First-principles data

Within HSE06, ilmenite-type zinc metatitanate (#148) is found to have a computed band gap of 4.77 eV. In the lab, it shows a band gap of 3.1 eV.
Within PBEsol+D3(BJ), orthorhombic InCsBr3 (#44) (-3% isotropic strain within the (001) plane) is found to have a computed band gap of 2.56 eV.
tetragonal Al2InLi3S6 (#82) was studied in HSE06, where its computed band gap equals 4.26 eV.
cubic ZnCuRuV (#216) was studied in PBEsol, where its computed band gap equals 0.00 eV.
cubic AlCu (#221) (+2.4% isotropic strain within the (001) plane) was studied in rSCAN, where its computed band gap equals 0.00 eV. Measurements on unstrained AlCu (body-centered orthorhombic) find a band gap of 0 eV (metallic, no gap).
monoclinic Al4SiGe3P4 (#8) (-2% isotropic strain within the (001) plane) was studied in PBEsol, where its computed band gap equals 0.40 eV.
orthorhombic Al5GaP6 (#21) was studied in HSE06, where its computed band gap equals 2.30 eV.
tetradymite-type Sb2SeTe2 was studied in sX-LDA (remark: doubtful: the gap is so narrow that the bands may be crossed or inverted), where its computed band gap equals 0.04 eV. When Sb2SeTe2 (R-3m) is measured, the band gap is 0.34 eV (296 K, optical transmission).
Within TPSS, cubic Cu4PtAl (#216) (constrained to the MgPtCu4 lattice) is found to have a computed band gap of 0.00 eV.
Within LAK, rhombohedral Pb3SrS4 (#166) is found to have a computed band gap of 1.71 eV.
α-Ta2C (P-3m1) (+3.6% shear strain between [11-20] and [1-100]) was studied in WC, where its computed band gap equals 0.00 eV. In experiments on unstrained Ta2C (P-3m1), the band gap is 0 eV (a metal, no gap).
Within PBEsol, orthorhombic MgSrGe (#62) is found to have a computed band gap of 0.00 eV.